First-principles data

r²SCAN+rVV10 run on PdHfF6 in R-3 finished: shear modulus = 19 GPa, tensile modulus = 46 GPa
r2SCAN meta-GGA run on Cu3Au-type MnNi3, H in an interstitial position (H_i) finished: H binding energy (one added atom) = 0.05 eV, ΔV_rel(H_i) = 2.3 Å³
a hybrid's calculation of manganese's light (HSE06 ΔSCF on r²SCAN+U's structure, scaled to measurement) run on Ca2SnBr6 in R-3m finished: Mn²⁺ photoluminescence (PL) energy = 2.064 eV
r²SCAN+rVV10 run on Sc10Tl3Sb3 in P-62m finished: density ρ = 6.41 g/cm^3, energy relative to competing phases = -15 meV atom⁻¹, cohesive energy per atom = 4.31 eV per atom, DOS(EF) = 0.46 per eV per atom
PBE0 run on Pb8RhGe7F48 in P-1 (remark: the magnetic order is undecided) finished: total magnetic moment per atom = 0.02 μB per atom
r2SCAN meta-GGA run on ordered InAs0.25P0.75 in Amm2 finished: total magnetic moment per atom = 0.00 μB per atom
r²SCAN+rVV10 run on Cs2Pd2Sb in R-3m finished: formation energy = -0.38 eV per atom
DFT (PBEsol) run on TiPd2 in I4/mmm, (103) surface plane finished: electron work function = 4.49 eV
r2SCAN meta-GGA run on NaNi4As3 in P4/mmm finished: total magnetic moment per atom = 0.00 μB per atom
r2SCAN meta-GGA run on Y16TiRh15 in Fm-3m finished: density ρ = 7.76 g/cm^3, energy relative to competing phases = 46 meV atom⁻¹, cohesive energy per atom = 5.55 eV per atom, DOS(EF) = 0.52 per eV per atom
r2SCAN meta-GGA run on ScZr2N3 in C2/m finished: total magnetic moment per atom = 0.00 μB per atom
r2SCAN meta-GGA run on CuAlSeS in I2_12_12_1, (102) surface plane finished: γ_surf = 0.60 J/m2
r2SCAN meta-GGA run on KTi4N5 in R-3m finished: B0 = 199 GPa
r2SCAN meta-GGA run on Ba3SnO5 in I4/mcm finished: electronic dielectric permittivity εel (r2SCAN meta-GGA) = 3.84
r²SCAN+rVV10 run on Sr4Ca3Al5 in P6_3/mmc finished: density ρ = 2.68 g/cm^3, energy relative to competing phases = 166 meV atom⁻¹, cohesive energy per atom = 2.83 eV per atom, DOS(EF) = 0.58 per eV per atom
r2SCAN meta-GGA run on Ta2MoIr in Fm-3m, (110) surface plane finished: γ_surf = 2.61 J/m2
r2SCAN meta-GGA run on ZrNbNi6 in P4/mmm finished: formation energy = -0.25 eV per atom
r2SCAN meta-GGA run on CaPt3Si2 in C2/m, (201) surface finished: γ_surf = 1.25 J/m2
DFT (PBEsol) run on Zr5Sb4 in P6_3/mcm finished: formation energy = -0.77 eV per atom
r2SCAN meta-GGA run on Li3Ag2 in P4/mmm finished: shear modulus = 10 GPa, tensile modulus = 26 GPa
r²SCAN+rVV10 run on Ba2WO3F4 in Cc finished: formation energy = -3.50 eV per atom
r²SCANh run on Y17Bi6GaO36 in P1 finished: formation energy = -3.06 eV per atom
G0W0 from r²SCAN run on BaPb2Br6 in P-31m finished: one-shot GW band gap = 5.16 eV
r2SCAN meta-GGA run on Ta2ZnGa5 in P-4m2, (111) surface plane finished: γ_surf = 1.58 J/m2